Computed values

At the LDA level, Fe2Co4Ni [C2/m] shows a D(E) averaged from about 0.2 eV below to about 0.2 eV above EF of 0.966 states/eV per atom, a spin polarisation in the vicinity of the Fermi level of -68.23 % and a largest local spin magnetic moment μ_spin of 2.628 μ_B.
According to AM05, B2 CuSc [Pm-3m] has a volume of 17 A^3/atom. Experiment gives it a volume of 17.26 Å³/atom (diffraction).
At the PBE level, CdSb2Sn [R3m] shows a cell length a of 4.703 Å, a unit-cell edge length c of 22.76 Å, a mass per unit volume of 5.424 g/cm³, a mean nearest-neighbour distance of 2.837 Å and a shortest interatomic distance of 2.784 Å.
At the PBEsol level, PW(11-20) [P-6m2] (slab thickness = 6.4 Å) shows a D(E) averaged from about 0.2 eV below to about 0.2 eV above EF of 0.592 states/eV per atom.
At the MACE-MPA-0+D3(BJ) (machine-learned potential) level, O2Sn [P42/nmc] shows a maximum phonon frequency at Γ (simulation cell) of 686.4 cm-1.
According to PET-OMat-S (machine-learned potential), Al2GaP3 [Imm2] has a ΔEf of -0.6 eV per atom.
According to LDA, L12-ordered Fe3Pt(1 1 1) (slab thickness = 8.6 Å) (remark: doubtful: it includes the strain energy of another functional's geometry) has a surface energy γ of 2.5 J m-2.
At the PBE level, the (010) surface of PtPdSi2 [P21/m] (5.4 Å film) shows a mean nearest-neighbour distance of 2.400 Å, a slab thickness between the outermost nuclei of 3.409 Å and a shortest interatomic distance of 2.377 Å.
According to PBEsol, a neutral missing silicon atom (next to 4 N) in BaN8OSi6 [Imm2] (32-atom supercell, referenced to the pure elements) has an E_form of 11.8 eV.
At the LDA level, Cl substituting for Se (site 2 of 3) in W2SSe3 [C2/m] (16.7% Cl) (remark: doubtful) shows a net spin magnetization integrated over the cell of 0.000 μ_B and a largest local spin magnetic moment μ_spin of 0.000 μ_B.
At the PBE+D3(BJ) level, a neutral S-on-Mo antisite (next to 3 S and 3 Se) in Mo2SSe3 [P3m1] (24-atom cell) shows a mean outward displacement of first-shell atoms from the defect site of 0.085 Å and a max. displacement of host atoms of 0.124 Å.
At the PBE0@PBE level, the (11-20) surface of ferroelectric LiTaO3 [R3c] (5.1 Å film) shows a computed E_gap of 6.4 eV. As measured, bulk LiTaO3 (R3c) has a band gap of 4.71 eV (UV absorption edge).
According to r2SCAN+rVV10, CFe8N [Fm-3m] has a computed E_gap of 0.0 eV.
At the LDA level, a neutral hafnium-on-niobium antisite defect in Ga3Hf3Nb2 [P63/mcm] (periodic cell with 32 atoms) shows a D(E) averaged from about 0.4 eV below to about 0.4 eV above EF of 0.578 states/eV per atom.
According to RPBE+D3, a freestanding sheet of 1T-Se2Sn [P-3m1] (5-layer) has an electron affinity (EA) of 5.4 eV. In experiments on Se2Sn (P-3m1), the electron affinity is 5.18 eV (n-type).
At the PBE level, the (010) surface of TiPtSi2 [P21/m] (7.4 Å film) shows a D(E) averaged from about 0.2 eV below to about 0.2 eV above EF of 0.792 states/eV per atom.